Simulation summary

According to DFT-PBEsol, Zr2Ir3CuSi4 (P-4m2) (+2% biaxial strain in the (001) plane) has an average volume per atom of 15.5 Å^3/atom.
At the MACE-MPA-0 (machine-learned potential) level, HfFeRhIn (P-42m) shows an average volume per atom of 16.2 Å^3/atom.
According to r²SCAN+SOC, Ag5 Al2 (I4/mmm) (under 5 GPa pressure) has an average volume per atom of 15.8 Å^3/atom.
At the HSE06@PBE level, Ga4TeSe3 (P63mc) (+0.5% uniaxial strain along [1-100]) shows a calculated E_gap of 1.04 eV.
At the DFT-HSE06 level, Au3InSb2 (Cmcm) (-1% uniaxial strain along [100]) shows a calculated E_gap of 0.00 eV.
At the DFT-PBEsol level, Ag1 Au1 K2 S2 (Ama2) shows a transverse acoustic velocity vT in polycrystalline form of 1.908 km s⁻¹ and a ΘD (elastic) of 218.8 K.
At the DFT-r2SCAN level, Nb4 O5 (P4_2/nmc) ((100) in-plane biaxial strain of +2.4%) shows a R at 589 nm of 43.88 %, an optical constant n at 589 nm of 4.335, a k at 589 nm of 1.561, an optical constant n at 193 nm of 1.924 and a k at 193 nm of 1.188.
According to DFT-PBEsol, ordered Ta2.75Nb0.25Cr (Pm-3m) has a DOS within ~0.4 eV of EF of 1.197 states/eV per atom.
According to DFT-PBEsol, O3 Pb1 Zn2 (Immm) (under 10 GPa pressure) has a me* of 0.95 m_0.
At the HSE12s level, C2H6Zn (P2_1/c) (under 2 GPa pressure) shows a calculated direct gap Eg,dir of 5.706 eV.
At the PET-OMAD-S (machine-learned potential) level, Ta2SnO6 (C2/c) (-3% biaxial strain in the (010) plane) shows an average volume per atom of 12.4 Å^3/atom. In experiments on unstrained Ta2SnO6 (Cc), the volume is 12.85 Å³/atom (diffraction).
At the rVV10 level, Br1 Cl1 I1 Y1 (P-1) (-1% [010] uniaxial strain) (remark: doubtful) shows a direction-averaged hole mass mh (harmonic mean) of 0.744 m_0.
At the DFT-r2SCAN level, Cu2CdHfSe4 (I-42m) (-0.5% uniaxial strain along [001]) shows an average volume per atom of 24.3 Å^3/atom.
At the EAM (force field) level, Mo3 Ta4 (I4mm) shows an average volume per atom of 16.9 Å^3/atom.
At the DFT-PBEsol level, Lu3 O1 (P6_322) shows an average volume per atom of 20.3 Å^3/atom.
At the PBEsol+DMFT level, CaCoNiGe2 (I-4m2) (-2% biaxial strain in the (001) plane) shows a largest long-lived d-shell local moment in the paramagnetic state of 0.311 μB, a largest instantaneous d-electron local moment of 1.412 μB and a quasiparticle mass renormalization of 1.381.
At the DFT-PBEsol level, YHf3N4 (P63/mmc) (remark: without LO-TO splitting) shows a maximum zone-center phonon frequency (no LO-TO splitting) of 548 cm⁻¹.
According to PET-OMAD-S (machine-learned potential), CdMg5S5Se (P3m1) has a minimum optical phonon frequency ω_min at the Γ point (imaginary modes negative) of 31.37 cm⁻¹.
At the DFT-r2SCAN level, Cu9 Pd2 Pt1 (P4/mmm) (-3% [100] uniaxial strain, lateral dimensions fixed) (remark: doubtful) shows an elastic strain energy of 8.348 meV per atom.
According to DFT-PBEsol, F6 Na2 Ti1 (P-31m) has a low-frequency dielectric constant of 6.4.
At the HSE06+D3 level, CSe2 (Pnma) shows a calculated E_gap of 3.24 eV.
According to LAK, Al1 Cu2 Fe1 O4 (P-3m1) has a maximum spin magnetic moment on a single atom of 4.107 μB.
According to DFT-r2SCAN, Fe1 Ni1 Pt6 (P4/mmm) ((001) in-plane biaxial strain of +1%) has a net magnetization of 0.79 μ_B/atom.
According to HSE06+D3, C3ClN (P21/m) (at 3 GPa) has an average volume per atom of 15.2 Å^3/atom.
According to PET-OMAD-S (machine-learned potential), Al5 Sn2 (C2/m) (remark: without LO-TO splitting) has a maximum zone-center phonon frequency (no LO-TO splitting) of 277 cm⁻¹.
At the DFT-r2SCAN level, NaCl-type InP shows a stiffness matrix element C44 of 33.59 GPa, a Voigt-Reuss-Hill Poisson ratio ν_VRH of 0.290, a vL (polycrystal) of 4.902 km s⁻¹, a transverse acoustic velocity vT in polycrystalline form of 2.667 km s⁻¹ and a ΘD (elastic) of 322.4 K. In the lab, InP (F-43m) shows a Poisson's ratio of 0.36, a longitudinal speed of sound of 5.13 km/s and a transverse speed of sound of 3.1 km/s. In the lab, InP (zincblende, F-43m) shows a Debye temperature of 321 K (0 K).
According to PET-OMAD-S+D3(BJ) (machine-learned potential), Br4 Ga1 Hg1 (P-1) (remark: without LO-TO splitting) has a maximum zone-center phonon frequency (no LO-TO splitting) of 292 cm⁻¹.
At the DFT-PBEsol level, ZrNbZn6 (Cmmm) (Cmmm order) shows a DOS within ~0.4 eV of EF of 0.497 states/eV per atom and a ΔE relative to the P4/mmm configuration of -1.122 meV per atom.
At the DFT-r2SCAN level, Pb4 S1 Se1 Te2 (Imma) (Imma site ordering, fraction of unlike pairs = 62%) shows a formation energy per atom of -0.55 eV/atom.
At the SevenNet-0 (machine-learned potential) level, Li2 Sn1 Zn1 (F-43m) shows an average volume per atom of 17.4 Å^3/atom. Measurements on Li2 Sn1 Zn1 (Fm-3m) find a volume of 18.38 Å³/atom (diffraction).
According to DFT-PBEsol, C1 F1 K1 O3 Sr1 (P-6m2) ((0001) in-plane biaxial strain of -3%) has a calculated direct gap Eg,dir of 4.234 eV. Experimentally, unstrained C1 F1 K1 O3 Sr1 (P-6m2) has an optical gap of 6.36 eV (single crystal, UV transmission cut-off wavelength).
At the vdW-DF level, ZnAl2S4 (P-3m1) shows a calculated E_gap of 0.94 eV. Experiment gives ZnAl2S4 (spinel, Fd-3m) a band gap of 3.42 eV.